Calculated properties

Within r2SCAN, YMnC₂ [P6₃/mmc, no. 194] is found to have a free-carrier plasma frequency of 3.13 eV, an rms Fermi velocity ⟨v_F²⟩^(1/2) of 4.36 ×10⁵ m/s, a ρ_0 × λ of 22.8 ×10⁻¹⁶ Ω m², a min. plasma freq. of 2.36 eV, a maximum plasma energy ħω_p of 3.46 eV and a resistivity–mean free path product along the best axis of 18.2 ×10⁻¹⁶ Ω m². FrAmTe₂ [R3̄m, no. 166] was studied in r2SCAN+rVV10, where its free-carrier plasma frequency equals 1.60 eV, its rms Fermi velocity ⟨v_F²⟩^(1/2) equals 2.29 ×10⁵ m/s, its ρ_0 × λ equals 49.3 ×10⁻¹⁶ Ω m², its min. plasma freq. equals 0.59 eV, its maximum plasma energy ħω_p equals 1.91 eV and its resistivity–mean free path product along the best axis equals 35.9 ×10⁻¹⁶ Ω m². Hf₄Ni₁₅Sn [P4/mmm, no. 123] was studied in r2SCAN, where its free-carrier plasma frequency equals 2.15 eV, its rms Fermi velocity ⟨v_F²⟩^(1/2) equals 5.04 ×10⁵ m/s, its ρ_0 × λ equals 58.9 ×10⁻¹⁶ Ω m², its min. plasma freq. equals 1.59 eV, its maximum plasma energy ħω_p equals 2.39 eV and its resistivity–mean free path product along the best axis equals 45.9 ×10⁻¹⁶ Ω m². MgTiZn₃ [P1̄, no. 2] was studied in r2SCAN, where its free-carrier plasma frequency equals 2.53 eV, its rms Fermi velocity ⟨v_F²⟩^(1/2) equals 2.98 ×10⁵ m/s, its ρ_0 × λ equals 24.8 ×10⁻¹⁶ Ω m², its min. plasma freq. equals 2.22 eV, its maximum plasma energy ħω_p equals 2.90 eV and its resistivity–mean free path product along the best axis equals 20.1 ×10⁻¹⁶ Ω m². Zr₄TiAg [P4/mmm, no. 123] was studied in r2SCAN, where its free-carrier plasma frequency equals 3.00 eV, its rms Fermi velocity ⟨v_F²⟩^(1/2) equals 2.71 ×10⁵ m/s, its ρ_0 × λ equals 16.3 ×10⁻¹⁶ Ω m², its min. plasma freq. equals 2.96 eV, its maximum plasma energy ħω_p equals 3.09 eV and its resistivity–mean free path product along the best axis equals 16.2 ×10⁻¹⁶ Ω m². Hf3CN2 [P-3m1] was studied in r2SCAN, where its free-carrier plasma frequency equals 7.48 eV, its rms Fermi velocity ⟨v_F²⟩^(1/2) equals 9.94 ×10⁵ m/s, its ρ_0 × λ equals 8.98 ×10⁻¹⁶ Ω m², its min. plasma freq. equals 7.32 eV, its maximum plasma energy ħω_p equals 7.57 eV and its resistivity–mean free path product along the best axis equals 8.83 ×10⁻¹⁶ Ω m². VMo₂O₆ [P4₂/mnm, no. 136] was studied in r2SCAN+U, where its free-carrier plasma frequency equals 1.48 eV, its rms Fermi velocity ⟨v_F²⟩^(1/2) equals 2.18 ×10⁵ m/s, its ρ_0 × λ equals 53.0 ×10⁻¹⁶ Ω m², its min. plasma freq. equals 0.92 eV, its maximum plasma energy ħω_p equals 1.69 eV and its resistivity–mean free path product along the best axis equals 41.1 ×10⁻¹⁶ Ω m². Within r2SCAN+rVV10, FrInBi₂ [C2/c, no. 15] is found to have a free-carrier plasma frequency of 0.59 eV, an rms Fermi velocity ⟨v_F²⟩^(1/2) of 3.29 ×10⁵ m/s, a ρ_0 × λ of 539 ×10⁻¹⁶ Ω m², a min. plasma freq. of 0.41 eV, a maximum plasma energy ħω_p of 0.73 eV and a resistivity–mean free path product along the best axis of 354 ×10⁻¹⁶ Ω m². 1T-tantalum disulphide was studied in r2SCAN+rVV10, where its free-carrier plasma frequency equals 4.73 eV, its rms Fermi velocity ⟨v_F²⟩^(1/2) equals 5.87 ×10⁵ m/s, its ρ_0 × λ equals 13.5 ×10⁻¹⁶ Ω m², its min. plasma freq. equals 1.83 eV, its maximum plasma energy ħω_p equals 5.65 eV and its resistivity–mean free path product along the best axis equals 9.53 ×10⁻¹⁶ Ω m². Experimentally, TaS2 (P63/mmc) has a plasma energy of 2.98 eV (roughly, in the basal plane, from the integrated optical conductivity, on a single crystal). Within r2SCAN+U, Zn₅MnO₄(BO₃)₂ [Pmc2₁, no. 26] is found to have a free-carrier plasma frequency of 0.99 eV, an rms Fermi velocity ⟨v_F²⟩^(1/2) of 1.82 ×10⁵ m/s, a ρ_0 × λ of 100 ×10⁻¹⁶ Ω m², a min. plasma freq. of 0.23 eV, a maximum plasma energy ħω_p of 1.31 eV and a resistivity–mean free path product along the best axis of 56.8 ×10⁻¹⁶ Ω m². Within r2SCAN, Pd₉Si₂Sb [P4/mmm, no. 123] is found to have a free-carrier plasma frequency of 3.05 eV, an rms Fermi velocity ⟨v_F²⟩^(1/2) of 4.13 ×10⁵ m/s, a ρ_0 × λ of 22.9 ×10⁻¹⁶ Ω m², a min. plasma freq. of 2.73 eV, a maximum plasma energy ħω_p of 3.20 eV and a resistivity–mean free path product along the best axis of 20.5 ×10⁻¹⁶ Ω m². Within r2SCAN, calcium copper ruthenate [Im3̄, no. 204] is found to have a free-carrier plasma frequency of 2.20 eV, an rms Fermi velocity ⟨v_F²⟩^(1/2) of 2.44 ×10⁵ m/s, a ρ_0 × λ of 26.9 ×10⁻¹⁶ Ω m² and a charge-current spin polarization P_j of -100 %. Within r2SCAN, Sc5Bi2 [Cmcm] is found to have a free-carrier plasma frequency of 2.23 eV, an rms Fermi velocity ⟨v_F²⟩^(1/2) of 2.33 ×10⁵ m/s, a ρ_0 × λ of 25.1 ×10⁻¹⁶ Ω m², a min. plasma freq. of 0.79 eV, a maximum plasma energy ħω_p of 2.71 eV and a resistivity–mean free path product along the best axis of 17.1 ×10⁻¹⁶ Ω m². Li₅ScSn₆ [P2/m, no. 10] was studied in r2SCAN, where its free-carrier plasma frequency equals 5.02 eV, its rms Fermi velocity ⟨v_F²⟩^(1/2) equals 8.31 ×10⁵ m/s, its ρ_0 × λ equals 17.3 ×10⁻¹⁶ Ω m², its min. plasma freq. equals 4.35 eV, its maximum plasma energy ħω_p equals 5.68 eV and its resistivity–mean free path product along the best axis equals 14.3 ×10⁻¹⁶ Ω m². Y₄Pd₃ [R3̄m, no. 166] was studied in r2SCAN, where its free-carrier plasma frequency equals 4.05 eV, its rms Fermi velocity ⟨v_F²⟩^(1/2) equals 4.77 ×10⁵ m/s, its ρ_0 × λ equals 14.8 ×10⁻¹⁶ Ω m², its min. plasma freq. equals 3.93 eV, its maximum plasma energy ħω_p equals 4.11 eV and its resistivity–mean free path product along the best axis equals 14.5 ×10⁻¹⁶ Ω m². Within r2SCAN, CaMg₅Rh₂ [Immm, no. 71] is found to have a free-carrier plasma frequency of 4.37 eV, an rms Fermi velocity ⟨v_F²⟩^(1/2) of 6.14 ×10⁵ m/s, a ρ_0 × λ of 17.3 ×10⁻¹⁶ Ω m², a min. plasma freq. of 4.02 eV, a maximum plasma energy ħω_p of 4.61 eV and a resistivity–mean free path product along the best axis of 15.7 ×10⁻¹⁶ Ω m². Pt₂CuSn₄ [R3̄m, no. 166] was studied in r2SCAN, where its free-carrier plasma frequency equals 5.80 eV, its rms Fermi velocity ⟨v_F²⟩^(1/2) equals 8.87 ×10⁵ m/s, its ρ_0 × λ equals 13.4 ×10⁻¹⁶ Ω m², its min. plasma freq. equals 4.38 eV, its maximum plasma energy ħω_p equals 6.39 eV and its resistivity–mean free path product along the best axis equals 11.0 ×10⁻¹⁶ Ω m². Hf₆RuIr₅ [P2/m, no. 10] was studied in r2SCAN, where its free-carrier plasma frequency equals 3.75 eV, its rms Fermi velocity ⟨v_F²⟩^(1/2) equals 4.26 ×10⁵ m/s, its ρ_0 × λ equals 16.5 ×10⁻¹⁶ Ω m², its min. plasma freq. equals 3.13 eV, its maximum plasma energy ħω_p equals 4.45 eV and its resistivity–mean free path product along the best axis equals 11.6 ×10⁻¹⁶ Ω m². Within r2SCAN, Ti₄ZnInC₂ [P6̄m2, no. 187] is found to have a free-carrier plasma frequency of 3.85 eV, an rms Fermi velocity ⟨v_F²⟩^(1/2) of 4.24 ×10⁵ m/s, a ρ_0 × λ of 14.9 ×10⁻¹⁶ Ω m², a min. plasma freq. of 1.50 eV, a maximum plasma energy ħω_p of 4.59 eV and a resistivity–mean free path product along the best axis of 10.7 ×10⁻¹⁶ Ω m². Within r2SCAN, Ba₂MgAu₄Sn₃ [P4̄m2, no. 115] is found to have a free-carrier plasma frequency of 4.19 eV, an rms Fermi velocity ⟨v_F²⟩^(1/2) of 6.68 ×10⁵ m/s, a ρ_0 × λ of 20.1 ×10⁻¹⁶ Ω m², a min. plasma freq. of 3.59 eV, a maximum plasma energy ħω_p of 4.46 eV and a resistivity–mean free path product along the best axis of 17.6 ×10⁻¹⁶ Ω m². Within r2SCAN, CaCu [Pnma, no. 62] is found to have a free-carrier plasma frequency of 4.56 eV, an rms Fermi velocity ⟨v_F²⟩^(1/2) of 6.28 ×10⁵ m/s, a ρ_0 × λ of 15.5 ×10⁻¹⁶ Ω m², a min. plasma freq. of 3.65 eV, a maximum plasma energy ħω_p of 5.24 eV and a resistivity–mean free path product along the best axis of 11.9 ×10⁻¹⁶ Ω m². Within r2SCAN, FePt₃ [C2/m, no. 12] is found to have a free-carrier plasma frequency of 4.99 eV, an rms Fermi velocity ⟨v_F²⟩^(1/2) of 4.10 ×10⁵ m/s, a ρ_0 × λ of 8.87 ×10⁻¹⁶ Ω m², a min. plasma freq. of 3.45 eV, a maximum plasma energy ħω_p of 6.99 eV and a resistivity–mean free path product along the best axis of 4.86 ×10⁻¹⁶ Ω m². ZrNiCuIn [F-43m] was studied in r2SCAN, where its free-carrier plasma frequency equals 3.49 eV, its rms Fermi velocity ⟨v_F²⟩^(1/2) equals 4.40 ×10⁵ m/s and its ρ_0 × λ equals 18.2 ×10⁻¹⁶ Ω m². Co₇Ni [Fm3̄m, no. 225] was studied in r2SCAN, where its free-carrier plasma frequency equals 7.23 eV, its rms Fermi velocity ⟨v_F²⟩^(1/2) equals 5.27 ×10⁵ m/s, its ρ_0 × λ equals 7.36 ×10⁻¹⁶ Ω m² and its charge-current spin polarization P_j equals 64 %.